According to PET-MAD-S 1.6 (machine-learned potential), tetragonal Li2MgS4Ti (space group I-4, No. 82) has an enthalpy of formation of -1.6 eV per atom.
According to PBEsol, tetragonal Co3Ru3TiW (space group P-4m2, No. 115) (biaxial ε∥ = +1%, (100) plane) has a calculated band-gap energy of 0.0 eV.
According to rev-vdW-DF2, MnFeS2 (space group P-4m2) (remark: doubtful) has an enthalpy of formation of -0.6 eV per atom.
At the MACE-MPA-0 (machine-learned potential) level, orthorhombic Ru3Si3WZr2 (space group Amm2, No. 38) (biaxial ε∥ = +3%, (001) plane) shows an average volume per atom of 16 Å³/atom.
According to PET-OMat-S (machine-learned potential), trigonal Cd3HgSeTe3 (space group P3m1, No. 156) has a stiffness matrix element C44 of 11.74 GPa, a Poisson's ratio (Voigt–Reuss–Hill average) of 0.329, a longitudinal sound speed in the polycrystalline material of 3.012 km/s, a polycrystalline transverse sound velocity of 1.521 km/s and a θD from the mean sound velocity of 155.5 K.
According to HSE06+D3(BJ), monoclinic C10H10Fe (space group P2_1/c, No. 14) (under 3 GPa) has a calculated band-gap energy of 5.0 eV.
In the lab, KO3Ta (Pm-3m) shows a volume of 12.69 Å³/atom (298 K, diffraction). At the PET-OMAD-S (machine-learned potential) level, cubic KO3Ta shows an average volume per atom of 13 Å³/atom.
At the LDA level, monoclinic Fe2S3 (space group P2_1/m, No. 11) (remark: doubtful: it includes the strain energy of another functional's geometry) shows a structural energy difference relative to the C2/m form of -199.5 meV per atom.